Calculated properties

crystal & symmetry & case & experiment & functional & remark & computed minimum direct band gap [eV] \\
\hline
ordered Cd₀.₅Zn₀.₅S & P3m1 & (112̄0) surface, film thickness 5.9 Å & - & RPBE & - & 2.441 \\
Se1 Te2 & C2 & (100) surface, film thickness 14.4 Å & - & LDA+SOC & - & 0.362 \\
ordered In₀.₅Ga₀.₅Se & P3̄m1 & - & - & rev-vdW-DF2 & - & 0.286 \\
Al1 Ga3 In2 N6 & P31m & (101̄0) surface, film thickness 9.9 Å & - & HSE06@PBE & - & 2.366 \\
Al1 In1 S3 & R3c & (112̄0) surface, film thickness 12.7 Å & - & DFT-PBEsol & - & 1.424 \\
alpha-GaN & - & (101̄0) surface, film thickness 8.3 Å & bulk GaN (2H, P63mc): band gap = 3.39 eV (direct) & vdW-DF2 & - & 1.659 \\
Mg1 N2 Sn1 & R3m & (112̄0) surface, film thickness 8.4 Å & bulk Mg1 N2 Sn1 (alloy, Fm-3m): band gap = 2.3 eV & DFT-r2SCAN & - & 0.483 \\
Bi2Te2Se & R3m & sheet, 1 layer & Bi2Te2Se (R-3m): band gap = 0.3 eV (n-type) & PBE+D3(BJ) & - & 1.321 \\
As1 Hg3 I1 S1 Se3 & P6₃mc & nanosheet, 1 layer thick & - & PBE+D3(BJ) & - & 1.796 \\
Au1 I4 Li1 & P2₁/c & nanosheet, 1 layer thick & - & HSE06@PBE & - & 1.606 \\
Ge1 Mg1 O3 & C2/m & - & Ge1 Mg1 O3 (Pbca): optical gap = 5.68 eV (polycrystal, 295 K, diffuse reflectance) & DFT-PBEsol & - & 2.557 \\
Ir1 S1 Sb1 & Pmn2₁ & - & - & DFT-PBE & - & 0.926 \\
layered perovskite KLaTiO₄ & - & (100) surface, film thickness 5.7 Å & bulk KLaTiO4 (P4/nmm): band gap = 4.09 eV (powder) & r2SCAN+rVV10 & - & 3.008 \\
Nb2O5 & P21/m & - & Nb2O5 (orthorhombic, Pbam): band gap = 3.5 eV & HSE06@PBE & - & 4.917 \\
Al2 N1 P1 & P3m1 & (112̄0) surface, film thickness 3.5 Å & - & DFT-PBE & - & 2.774 \\
Nb1 O4 Y1 & P2/c & (001) surface, film thickness 10.5 Å & bulk Nb1 O4 Y1 (C2/c): band gap = 4.1 eV & PBE0@PBE & - & 6.320 \\
BiAlO3 & C2/m & - & - & HSE06@PBE & - & 2.537 \\
C1 Ge4 Si5 & R3m & (112̄0) surface, film thickness 3.8 Å & - & DFT-PBEsol & - & 0.669 \\
ordered Ge₀.₅Si₀.₅O₂ & Pmn2₁ & (100) surface, film thickness 8.4 Å & - & DFT-PBEsol & - & 1.156 \\
In1 Se1 & R3m & nanosheet, 1 layer thick & bulk In1 Se1 (rhombohedral, R3m): smallest direct gap = 1.35 eV & HSE06@PBE & - & 2.436 \\
rock-salt CaO & Fm3̄m & (001) surface, film thickness 19.4 Å & bulk CaO (NaCl structure, Fm-3m): smallest direct gap = 6.88 eV (2 K, at X) & DFT-PBE & - & 2.942 \\
Si5 Sn1 & I4̄m2 & (100) surface, 7.9 Å slab, dangling bonds saturated with H & - & DFT (LDA) & - & 0.781 \\
InGaAlAs3 & P3m1 & (11-20) surface, 8.2 Å film & - & HSE06@PBE & - & 1.921 \\
Hf1 S1 Se1 & P3m1 & nanosheet, 1 layer thick & - & r2SCAN+rVV10 & - & 1.921 \\
Pb2 Se1 Sn1 Te2 & Imm2 & - & - & DFT-HSE06 & - & 0.559 \\
LaBiAl2O6 & I-42m & - & - & HSE06@PBE & - & 4.070 \\
rock-salt YbS & Fm3̄m & (001) surface, film thickness 11.3 Å & - & DFT-r2SCAN & 4f levels left out & 2.651 \\
Bi1 Na1 S2 & - & film with its surfaces parallel to the (112̄0) planes, ≈8-Å-thick layer, film plane {110} in the underlying cubic frame, outermost Bi exchanged for Sb & - & DFT-PBEsol & - & 1.868 \\
sphalerite-type CdTe & - & (110) surface, film thickness 11.7 Å & bulk CdTe (F-43m): band gap = 1.5 eV (bulk) & PBE0@PBE & - & 2.572 \\
Ba2 Sn1 & Pnma & - & - & HSE03 & - & 0.226 \\
Al1 Sb1 & F4̄3m & (110) surface, film thickness 10.9 Å & bulk Al1 Sb1 (F-43m): smallest direct gap = 2.22 eV (300 K, optical) & PBE+D3 & - & 1.162 \\
Al1 In1 O3 & R3c & (112̄0) surface, film thickness 10.3 Å & - & HSE06@PBE & - & 3.379 \\